{"compound": "V", "space_group": "Im-3m", "method": "GGA-PBEsol", "near-Fermi-level density of states (DOS, window half-width ≈ 0.2 eV) [states/eV per atom]": 1.745, "average Fermi velocity [10⁵ m/s]": 4.064, "G_Hill [GPa]": 35.12, "VRH Young's modulus [GPa]": 99.48, "stiffness matrix element C11 [GPa]": 294.9, "stiffness matrix element C12 [GPa]": 149.2, "measured": "shear modulus = 46.8 GPa (bcc), Young's modulus = 131 GPa (bcc, average), C11 = 232.4 GPa (bcc), C12 = 118.7 GPa (bcc, single crystal, 298 K)"}
{"compound": "C30H36Br2N2O4", "space_group": "P-1", "system": "pressurized to 0.5 GPa", "method": "r²SCAN+D4", "remark": "doubtful: the cell isn't fully relaxed", "theoretical bandgap [eV]": 1.9}
{"compound": "InCo3Sc2", "space_group": "P63/mmc", "method": "PBEsol+DMFT", "maximum long-time d-shell magnetic moment in the paramagnetic phase [μ_B]": 0.575, "highest instantaneous on-site magnetic moment of the d electrons [μ_B]": 1.534, "quasiparticle mass enhancement 1/Z": 1.817}
{"compound": "CoReAs2", "space_group": "P63/mmc", "method": "r²SCAN", "stiffness matrix element C33 [GPa]": 331.6, "stiffness matrix element C44 [GPa]": 135.0, "νH": 0.367}
{"compound": "Lu6Se5", "space_group": "C2/m", "system": "(001) biaxial strain, ε = +0.8%", "method": "GGA-PBEsol", "near-Fermi-level density of states (DOS, window half-width ≈ 0.4 eV) [states/eV per atom]": 0.528, "strain energy [meV/atom]": 0.893, "mean biaxial stress (tension positive) [GPa]": 0.856}
{"compound": "Ir2Cu2Ag2Ni", "space_group": "P1", "system": "Cm configuration, 46% heteroatomic pairs", "method": "MACE-MPA-0 (machine-learned potential)", "atomic volume [A^3/atom]": 14}
{"compound": "AlGa3AsSb3", "space_group": "P3m1", "system": "-2% biaxial strain in the (0001) plane", "method": "r²SCAN", "near-Fermi-level density of states (DOS, window half-width ≈ 0.2 eV) [states/eV per atom]": 0.019, "strain energy [meV/atom]": 9.870, "mean biaxial stress (tension positive) [GPa]": -2.891}
{"compound": "W3V4", "space_group": "I4/mmm", "method": "GGA-PBEsol", "near-Fermi-level density of states (DOS, window half-width ≈ 0.2 eV) [states/eV per atom]": 1.006}
{"compound": "C14H8S6", "space_group": "P21/c", "method": "DD-RSH-CAM", "theoretical bandgap [eV]": 2.6}
{"compound": "rock salt InP", "space_group": "Fm-3m", "method": "LDA (VWN)", "near-Fermi-level density of states (DOS, window half-width ≈ 0.2 eV) [states/eV per atom]": 0.552, "average Fermi velocity [10⁵ m/s]": 7.498}
{"compound": "NiAs-type ScTe", "system": "-2.4% axial strain along [11-20] at fixed cross-section", "method": "PBEsol+SOC", "theoretical bandgap [eV]": 0.0}
{"compound": "CrNb3N4", "space_group": "R-3m", "method": "SevenNet-l3i5 (machine-learned potential)", "G_Hill [GPa]": 33.57, "VRH Young's modulus [GPa]": 96.86, "stiffness matrix element C11 [GPa]": 332.8, "stiffness matrix element C12 [GPa]": 247.2, "stiffness matrix element C13 [GPa]": 265.1, "stiffness matrix element C33 [GPa]": 316.1}
{"compound": "Bi2Cd4O", "space_group": "I4/mmm", "system": "at the lattice parameters of Ca4Bi2O", "method": "mBEEF", "near-Fermi-level density of states (DOS, window half-width ≈ 0.2 eV) [states/eV per atom]": 0.408}
{"compound": "GaIn5Sb6", "space_group": "P3m1", "method": "r²SCAN", "atomic volume [A^3/atom]": 34}
{"compound": "CTe2", "space_group": "Pbcn", "system": "pressurized to 1.5 GPa", "method": "TASK", "remark": "doubtful", "conduction-band effective mass [m_0]": 0.53}
{"compound": "Cs3RhO4", "space_group": "I4/mmm", "method": "optB88-vdW", "near-Fermi-level density of states (DOS, window half-width ≈ 0.2 eV) [states/eV per atom]": 0.501, "degree of spin polarisation around EF [%]": 99.51, "maximum local spin moment [μ_B]": 0.898}
{"compound": "Ag3AsS4", "space_group": "Pmn21", "system": "(100) biaxial strain, ε = +1%", "method": "GGA-PBEsol", "atomic volume [A^3/atom]": 22, "measured": "unstrained Ag3AsS4 (Pmn21): volume = 22.33 Å³/atom (diffraction)"}
{"compound": "Al2CdO4", "space_group": "P21/m", "method": "DD-r²SCANH", "theoretical direct band gap [eV]": 5.450}
{"compound": "Mg6La2SiGe", "space_group": "Amm2", "method": "r²SCAN+SOC", "near-Fermi-level density of states (DOS, window half-width ≈ 0.2 eV) [states/eV per atom]": 0.429}
{"compound": "CO", "space_group": "Pnma", "system": "pressurized to 0.5 GPa", "method": "rev-vdW-DF2", "median optical transition energy [eV]": 10.06}
{"compound": "BaSrCdP2", "space_group": "Cmc21", "system": "on the lattice of BaSrZnP2", "method": "HSE", "theoretical bandgap [eV]": 1.6}
{"compound": "ZnRuBa2N", "space_group": "P4/mmm", "method": "HSE", "theoretical bandgap [eV]": 0.0}
{"compound": "Ni3CoRu6", "space_group": "P4mm", "system": "(001) biaxial strain, ε = -1.2%", "method": "GGA-PBEsol", "near-Fermi-level density of states (DOS, window half-width ≈ 0.2 eV) [states/eV per atom]": 1.340, "degree of spin polarisation around EF [%]": -4.43, "strain energy [meV/atom]": 4.614, "mean biaxial stress (tension positive) [GPa]": -5.162}
{"compound": "SiO2", "space_group": "P-3m1", "method": "r²SCAN+D3(BJ)", "remark": "doubtful", "c-axis length [Å]": 4.546}